Computed values

HSE06 hybrid DFT predicts that Ag2CoGeSe4 (space group Pmn2_1) (remark: not the ground state) has a magnetic moment of 0.38 μB per atom. DFT-LDA gives Ag2FeCuP2O8 (space group P-4) a magnetic moment of 0.32 μB per atom. WC predicts that ScFeC2 (space group Amm2) has a magnetic moment of 0.20 μB per atom. r²SCAN+rVV10 predicts that CrAsS4 (space group C2/m) (started as C2/m (form 1)) has a magnetic moment of 0.50 μB per atom. As measured, Fe2N (Pbcn) has a saturation moment per atom of 0.033 μB (ζ). SCAN gives zeta-diiron nitride a magnetic moment of 1.27 μB per atom. r2SCAN meta-GGA gives BeMnTe2 (space group I-42d) a magnetic moment of 0.00 μB per atom. GAM gives MnCu4Al5 (space group P4/mmm) (-2.25% biaxial (100) strain at constant perpendicular cell length) a magnetic moment of 0.21 μB per atom. N12 gives CrPt7 (space group I4/mmm) (+1.5% uniaxial deformation along [001]) (remark: doubtful) a magnetic moment of 0.33 μB per atom. DFT (PBEsol) gives Cr2Co3Ir3 (space group Fmmm) (remark: doubtful) a magnetic moment of 0.14 μB per atom. DFT (PBEsol) gives HfPdFeGa (space group I-4m2) a magnetic moment of 0.00 μB per atom. v2-sregTM gives TiCo7 (space group P-6m2) (biaxially strained by +0.75% in the (0001) plane) (remark: doubtful) a magnetic moment of 1.09 μB per atom. HSE06 hybrid DFT predicts that VPtGa (space group Cmcm) (-4.5% uniaxial deformation along [010]) has a magnetic moment of 0.00 μB per atom. r2SCAN meta-GGA gives CrFe2Pt (space group I-4m2) (remark: doubtful) a magnetic moment of 0.68 μB per atom. DFT-LDA gives LaFe2Ge (space group P6_3/mmc) a magnetic moment of 0.55 μB per atom. r2SCAN meta-GGA gives Ta2Cr2AlC3 (space group P6_3/mmc) a magnetic moment of 0.37 μB per atom. rVV10 gives V3HfSSe7 (space group Cm) a magnetic moment of 0.27 μB per atom. OFR2 gives Ca2AlCrF10 (space group P-1) (pressure: 6 GPa) a magnetic moment of 0.21 μB per atom. r2SCAN meta-GGA gives Cs2CuF4 (space group I4/mmm) a magnetic moment of 0.14 μB per atom. DFT (PBEsol) predicts that FeCo2Ni (space group P4/mmm) has a magnetic moment of 1.60 μB per atom. As measured, unstrained Co0.25Pt0.75 (Pm-3m) has a saturation moment per atom of 0.7 μB. HSE06 hybrid DFT predicts that CoPt3 (space group P4/nmm) (on the lattice of CoMn3) has a magnetic moment of 0.50 μB per atom. HSE12 gives MnNiSb2 (space group P-3m1) (remark: not the ground state) a magnetic moment of 1.28 μB per atom. DFT (PBEsol) gives LaCrCl2F4 (space group I4/mmm) (+2% biaxial strain in the (001) plane) a magnetic moment of 0.38 μB per atom. DFT (PBEsol) predicts that Ba2Ni3O5 (space group Cmmm) has a magnetic moment of 0.10 μB per atom. HSE06 hybrid DFT gives VMo2TaSe8 (space group P3m1) (-0.75% uniaxial deformation along [11-20]) a magnetic moment of 0.13 μB per atom.